Simulation summary

CsIrF6 in R-3m; HSEsol; highest spin magnetic moment among all atomic sites: 1.383 μ_B
CuAs2O6 in P-1; LC-ωPBE; highest spin magnetic moment among all atomic sites: 0.698 μ_B
lithium nickel bismuth oxide (Li4NiBiO6) in C2/c; DFT (r2SCAN); highest spin magnetic moment among all atomic sites: 0.890 μ_B
CsOsBr6 in R-3m, at 4 GPa; N12-SX; highest spin magnetic moment among all atomic sites: 2.122 μ_B
rhombohedral CrCl3 in R-3; DFT (LDA); highest spin magnetic moment among all atomic sites: 3.124 μ_B [measured: ordered moment 2.86 μB (for Cr, at 5.5 K, by neutron diffraction, on a single crystal)]
sodium cobalt sulfide (Na2CoS2) in Ibam; DFT (r2SCAN); highest spin magnetic moment among all atomic sites: 2.394 μ_B
CsCrSb2S7 in C2, spins parallel; hybrid DFT (HSE06); highest spin magnetic moment among all atomic sites: 2.929 μ_B
CaRuCoO6 in P-31m; hybrid DFT (HSE06) (remark: doubtful: the cells may be in different spin or electronic states, so their differences needn't come from the stated change); highest spin magnetic moment among all atomic sites: 1.294 μ_B
CaCrOF4 in Fdd2; DFT (r2SCAN); highest spin magnetic moment among all atomic sites: 2.090 μ_B
tin tantalum vanadium sulfide (SnTaVS6) in P312; HSE12s; highest spin magnetic moment among all atomic sites: 1.815 μ_B
lithium manganese tin selenide (Li2MnSnSe4) in I-4, (110)-plane biaxial strain: -1.5%; DFT (r2SCAN); highest spin magnetic moment among all atomic sites: 4.359 μ_B; energy relative to the unstrained structure: 2.174 meV atom⁻¹; avg. in-plane stress (+ = tension): -0.853 GPa
lithium indium nickel fluoride (Li2InNiF8) in Cmmm; hybrid DFT (HSE06); highest spin magnetic moment among all atomic sites: 0.904 μ_B